Simulation summary

ZnCaBa₂O₄ (Cmmm) was studied in DFT-LDA, where its E_f equals -2.48 eV atom⁻¹. Within PET-MAD-S 1.6 (machine-learned potential), TiGa₃AlO₈ (Cm) (at 5 gigapascals) is found to have a V/N of 10.5 Å³/atom. Al5N3As2 (R3m) (on the lattice of Ga5N3As2) was studied in GGA-PBEsol, where its mean nearest-neighbour distance equals 2.054 Å and its first-shell ⟨d⟩ at the Al site equals 2.119 Å. Zn₆Pd₄ScZr (I4mm) was studied in PET-MAD-S 1.6 (machine-learned potential), where its V/N equals 15.5 Å³/atom. Within PBEsol+D3(BJ), Li₄NI (P4/nmm) is found to have an E_f of -0.53 eV atom⁻¹. Within SCAN, Sc₃Te₂Se (P3̄m1) is found to have an electronic DOS in a window of about ±0.2 eV centered on the Fermi energy of 0.747 states/eV per atom. AlB2-type TiB2 (P6/mmm) (+2.4% biaxial strain in the (10-10) plane) was studied in PET-MAD-S 1.6 (machine-learned potential), where its V/N equals 8.9 Å³/atom. When unstrained TiB2 (P6/mmm) is measured, the volume is 8.55 Å³/atom (diffraction). Within WC, Ga₅RhSc (P4/mmm) is found to have an electronic DOS in a window of about ±0.2 eV centered on the Fermi energy of 0.300 states/eV per atom.